When MgFe(CO3)2 (R-3) is calculated with HSE06, the calculated minimum direct energy gap is 3.73 eV. We ran HSE06 on Cu2GeO3 (Cc) and found that its calculated minimum direct energy gap is 1.70 eV. In experiments on Sr2Nb2O7 (Cmc21), the band gap is 3.9 eV (layered perovskite) and the density is 5.206 g/cm³ (from XRD lattice parameters). When layered perovskite strontium pyroniobate (Cmc2_1) is calculated with HSEsol, the calculated minimum direct energy gap is 4.27 eV, the density is 5.29 g/cm3 and the formation energy with respect to competing phases is -12 meV per atom. When ZnMg2O3 (Immm) is calculated with HSE06, the calculated minimum direct energy gap is 5.38 eV. We ran HSE06 on Tl3NaF6 (Fm-3m) and found that its calculated minimum direct energy gap is 4.87 eV. When Ca5Sb3Cl (P6_3/mcm) is calculated with r2SCAN+rVV10, the calculated minimum direct energy gap is 0.18 eV. We ran HSE06 on barium hexaselenodiphosphate(IV) (P2_1/c) and found that its calculated minimum direct energy gap is 3.22 eV. When AlCuSeS (Pmm2) is calculated with HSE06, the calculated minimum direct energy gap is 2.26 eV. When SnGaCuS4 (Imma) is calculated with HSE06, the calculated minimum direct energy gap is 1.62 eV. We ran HSE06 on HgAg2SiTe4 (I-42m) and found that its calculated minimum direct energy gap is 0.64 eV and its calculated band-gap energy (incl. SOC) is 0.40 eV. We ran HSE06 on MgInF5 (C2/c) and found that its calculated minimum direct energy gap is 6.96 eV and its calculated band-gap energy (incl. SOC) is 6.96 eV. Experimentally, MgMoO4 (C2/m) has an optical gap of 4.97 eV (the energy at which the edge's Urbach tails converge, from 100 to 500 K, by optical absorption, on a single crystal). When magnesium molybdate (P-1) is calculated with HSE06, the calculated minimum direct energy gap is 4.04 eV. We ran HSE06 on manganese tungsten oxide (P2/c) and found that its calculated minimum direct energy gap is 3.26 eV. We ran r2SCAN+U on CrMnNaF6 (P321) and found that its calculated minimum direct energy gap is 3.77 eV. We ran HSE06 on Ag2Ga2Se3S (C2) and found that its calculated minimum direct energy gap is 1.67 eV and its calculated band-gap energy (incl. SOC) is 1.63 eV. We ran HSE06 on sodium metagermanate (Cmc2_1) and found that its calculated minimum direct energy gap is 5.16 eV and its calculated band-gap energy (incl. SOC) is 4.92 eV. When CdPdTeO6 (P-31c) is calculated with HSE06, the calculated minimum direct energy gap is 3.39 eV. We ran HSE06 on CaSbO2I (Cmcm) and found that its calculated minimum direct energy gap is 4.07 eV. When Sr3Sc4O9 (R3) is calculated with HSE06, the calculated minimum direct energy gap is 5.17 eV, the density is 4.46 g/cm3 and the formation energy with respect to competing phases is 37 meV per atom. We ran HSE06 on potassium trithioantimonate(III) (P2_13) and found that its calculated minimum direct energy gap is 3.65 eV. When CaCu2O4 (I41/a) is calculated with HSE06, the calculated minimum direct energy gap is 2.34 eV. When potassium pentafluorobismuthate(III) (Pnma) is calculated with HSE06, the calculated minimum direct energy gap is 6.13 eV. When Y2PbF8 (C2/m) is calculated with HSE06, the calculated minimum direct energy gap is 7.45 eV. We ran HSE06 on GaNaH3 (P2_1/c) and found that its calculated minimum direct energy gap is 4.63 eV. We ran r2SCAN+D4 on H2S3 (Fdd2) and found that its calculated minimum direct energy gap is 3.50 eV. We ran r2SCANh on MgMoN2 (P63/mmc) and found that its calculated minimum direct energy gap is 2.35 eV, its density is 6.44 g/cm3 and its formation energy with respect to competing phases is -228 meV per atom. We ran HSE06 on Li2Al2SiO6 (C222) and found that its calculated minimum direct energy gap is 6.45 eV. When SmHO (P4/nmm) is calculated with HSE06 (remark: 4f levels left out), the calculated minimum direct energy gap is 3.50 eV. When magnesium hafnate (R-3) is calculated with HSE06, the calculated minimum direct energy gap is 6.80 eV, the density is 7.25 g/cm3 and the formation energy with respect to competing phases is 55 meV per atom. In the lab, MgGa2Se4 (I-4) shows a band gap of 2.96 eV (defect chalcopyrite-like, tetragonal, powder, 300 K, UV-Vis-NIR diffuse reflectance). We ran HSE06 on magnesium gallium selenide (I-4) and found that its calculated minimum direct energy gap is 2.97 eV. When CrPtO4 (I4_1md) is calculated with HSE06, the calculated minimum direct energy gap is 0.86 eV, the density is 8.61 g/cm3 and the formation energy with respect to competing phases is 38 meV per atom. We ran HSE06 on ScRb3Cl6 (Fm-3m) and found that its calculated minimum direct energy gap is 5.73 eV and its calculated band-gap energy (incl. SOC) is 5.71 eV.